Task: estimate the r²SCAN result for lithium ditungstate [P-1] ((001) in-plane biaxial strain of +2%).
Answer: energy relative to the unstrained cell 3.510 meV/atom and mean in-plane stress, positive in tension 2.440 GPa

Q: What does GGA-PBEsol give for the Co-Fe-Sn compound Co2FeSn [Fm-3m] (cell parameters taken from Os2FeSn) (remark: doubtful: the average over energy may be far from the value at the Fermi level itself, and can even change the other way)?
A: The density of states within about 0.2 eV of the Fermi level is 0.569 states/eV per atom, the mean Fermi velocity is 3.422 10⁵ m/s and the spin polarisation near the Fermi level is -37.78 %.

Task: estimate the CHGNet 0.3.0 (machine-learned potential) result for strontium magnesium fluoride [Cmc21] ((001) in-plane biaxial strain of -1%).
Answer: energy relative to the unstrained cell 0.736 meV/atom and mean in-plane stress, positive in tension -0.919 GPa

Task: estimate the r²SCAN result for GaAlN2 [Ima2] (remark: doubtful: it includes the strain energy of another functional's geometry).
Answer: energy relative to the P-4m2 order 2.956 meV/atom

Q: What does MACE-MPA-0 (machine-learned potential) give for the Mo-Pt-Ag-Al compound Mo12Pt2AgAl [P2/m]?
A: The volume is 15.7 Å³ per atom.

Task: estimate the DFT-LDA result for ScBN2 [P-3m1] (cell parameters taken from AlBN2) (remark: doubtful).
Answer: density of states within about 0.2 eV of the Fermi level 0.504 states/eV per atom

Q: What does DFT-LDA give for LiLaBi2O7 (lithium lanthanum bismuth oxide) [I-4m2]?
A: The density is 7.041 g/cm³, the mean distance to the nearest neighbour is 2.117 Å, the lattice constant a is 4.029 Å, the lattice constant c is 19.63 Å and the mean distance from the Bi site to its 6 nearest neighbours is 2.116 Å.

Task: estimate the PET-OMAD-S (machine-learned potential) result for silver orthoborate [R-3c] ((0001) in-plane biaxial strain of -0.75%) (remark: doubtful: it relaxed to a cell whose proportions differ from the given one's by over 8%).
Answer: energy relative to the unstrained cell 0.262 meV/atom and mean in-plane stress, positive in tension -0.361 GPa

Q: What does PET-MAD-S 1.6+D3(BJ) (machine-learned potential) give for Zn4SSe3 [Pm]?
A: The energy of formation is -0.90 eV per atom.

Q: What does DFT-LDA give for Zr4CN3 [Cmmm] (+2% uniaxial strain along [001])?
A: The density of states within about 0.2 eV of the Fermi level is 0.277 states/eV per atom, the energy relative to the unstrained cell is 5.699 meV/atom and the uniaxial stress, positive in tension is 7.889 GPa.

Q: What does TPSS give for a sheet of PbI2 (-1% biaxial strain in its plane)?
A: The ionization potential is 6.48 eV.

Task: estimate the revTPSS result for Sc3In2N5 [I4/mmm] (-3% biaxial strain in the (001) plane, other dimensions held).
Answer: energy relative to the unstrained cell 38.84 meV/atom and mean in-plane stress, positive in tension -17.34 GPa

Task: estimate the PET-OMat-S+D3(BJ) (machine-learned potential) result for β-silicon nitride.
Answer: volume 10.4 Å³ per atom
Measurements on Si3N4 (P63/m) find a volume of 10.39 Å³/atom (200 K, diffraction).

Q: What does r²SCAN give for Cd4SeSTe2 [Pm] ((001) in-plane biaxial strain of -1.2%)?
A: The lattice constant a is 7.183 Å, the lattice constant b is 4.388 Å, the lattice constant c is 7.796 Å, the density is 5.514 g/cm³, the mean distance to the nearest neighbour is 2.643 Å and the shortest distance from S to its first shell of neighbours is 2.539 Å.

Q: What does GGA-PBEsol give for AlB2N2P [P3m1]?
A: The lattice constant a is 2.971 Å, the lattice constant c is 14.66 Å, the density is 3.189 g/cm³ and the mean distance to the nearest neighbour is 1.746 Å.

Q: What does PBE+D3(BJ) give for AlB5N6 [P-62m] (external pressure of 1 GPa)?
A: The calculated smallest direct gap is 3.807 eV.

Task: estimate the HSEsol result for a sheet of HfNI (+1% biaxial strain in its plane).
Answer: ionization potential 5.75 eV

Q: What does PET-MAD-S 1.6+D3(BJ) (machine-learned potential) give for Li2ScBiS4 [C2/m]?
A: The shear modulus (Hill average) is 33.39 GPa, the Young's modulus (Hill average) is 82.17 GPa, the Poisson's ratio (Hill average) is 0.231, the longitudinal speed of sound in a polycrystal is 4.722 km/s, the transverse speed of sound in a polycrystal is 2.794 km/s and the elastic Debye temperature is 344.0 K.

Task: estimate the GGA-PBE result for LuLaIr6B4 [P6/mmm] (+3% uniaxial strain along [0001]).
Answer: mean transverse strain -0.780 %

Q: What does PET-OMAD-S (machine-learned potential) give for ZrNbN2 (zirconium niobium nitride) [P3m1]?
A: The volume is 11.1 Å³ per atom.

Q: What does SCAN give for fcc elemental silver (under uniaxial strain of +1.2% in the [110] direction) (remark: doubtful: the differences between the cells may be largely numerical noise or rounding)?
A: The density of states within about 0.2 eV of the Fermi level is 0.267 states/eV per atom and the mean Fermi velocity is 14.48 10⁵ m/s.

Q: What does r2SCAN+D3(BJ) give for GeSi2O6 [C222]?
A: The calculated smallest direct gap is 5.501 eV.

Task: estimate the HSE06@PBE result for LAO [P63/mmc].
Answer: calculated smallest direct gap 5.087 eV
Experiment gives LaAlO3 (R-3c) a band gap of 5.6 eV (single crystal, optical measurement).

Task: estimate the MS2 result for GaBN2 [R3m] (external pressure of 20 GPa).
Answer: volume 8.2 Å³ per atom

Task: estimate the GGA-PBE result for m-hafnia (biaxially strained by -1.5% in the (100) plane, cell otherwise fixed) (remark: doubtful).
Answer: hole mass (harmonic mean over directions) 2.571 m_e

Task: estimate the GGA-PBEsol result for Ba2ZrPbO6 (barium zirconium lead oxide) [P4/mmm] (under uniaxial strain of +1% in the [001] direction).
Answer: mean electron mass 0.20 electron masses

Q: What does GGA-PBE give for the Pt-Ni-Al compound PtNiAl3 [P3m1]?
A: The bulk modulus is 140 GPa.

Q: What does PET-OMat-S (machine-learned potential) give for InAlSb2 (indium aluminum antimonide) [P3m1] (applied [11-20]–[0001] shear of +3.6%) (remark: without LO-TO splitting)?
A: The top optical phonon is 289 cm⁻¹.

Q: What does SCAN give for Ti2MnOs [Fm-3m]?
A: The volume is 13.8 Å³ per atom.

Q: What does r²SCAN give for Ti4CrAlN2 [P-6m2] (-0.5% uniaxial strain along [0001])?
A: The density of states within about 0.2 eV of the Fermi level is 0.536 states/eV per atom, the spin polarisation near the Fermi level is 14.38 % and the largest spin moment on one atom is 2.882 μB.

Q: What does PET-MAD-S 1.6 (machine-learned potential) give for TiMoN2 [P3m1] (-1.5% biaxial strain in the (10-10) plane)?
A: The volume is 9.7 Å³ per atom.

Q: What does GGA-PBEsol give for copper antimony disulfide [Pnma] ([001] axis strained by +1%, remaining dimensions unchanged)?
A: The mean distance to the nearest neighbour is 2.324 Å, the shortest distance from Cu to its first shell of neighbours is 2.262 Å and the longest distance from Cu to its first shell of neighbours is 2.292 Å.